First-principles data

* Cd5HgS5Se (P31m): r2SCAN V/N 26.0 Å³/atom
* ordered Zr0.5Ti0.5S2 (P-3m1, no. 164): SevenNet-0+D3(BJ) (machine-learned potential) V/N 19.9 Å³/atom
* zincblende gallium(III) nitride, under biaxial strain of +3% in the (001) plane: PET-MAD-S 1.6 (machine-learned potential) V/N 11.7 Å³/atom; vs experimental value: unstrained GaN (P63mc): volume 11.52 Å³/atom (diffraction)
* β-Sn3N4 (P63/m): PBEsol V/N 16.6 Å³/atom
* beta-pyrochlore CsOs2O6, +2% uniaxial deformation along [001]: PBE V/N 15.2 Å³/atom
* silver mercury iodide (I-4, no. 82), under biaxial strain of +1.2% in the (001) plane: GFN1-xTB (tight binding) V/N 37.7 Å³/atom; vs experimental value: unstrained Ag2HgI4 (I-4): volume 36.01 Å³/atom (diffraction)
* wurtzite aluminum nitride (P63mc, no. 186): PBE V/N 10.7 Å³/atom; vs experimental value: volume 10.43 Å³/atom (diffraction)
* AuCdPb8 (C222): PBEsol V/N 28.7 Å³/atom
* germanium monosulfide (R3m, no. 160): PBE V/N 21.0 Å³/atom; vs experimental value: GeS (Pnma): volume 20.48 Å³/atom (diffraction)
* manganese(II) sulfide (Fm-3m, no. 225), pressurized to 2 GPa: PBE V/N 16.0 Å³/atom; vs experimental value: MnS (F-43m) at ambient pressure: volume 21.95 Å³/atom (diffraction)
* BaSrVO4 (Pna21, no. 33): PBE+U V/N 16.3 Å³/atom
* CuAu-ordered Ga2PAs (P-4m2), -0.8% biaxial strain in the (001) plane: PBE V/N 22.0 Å³/atom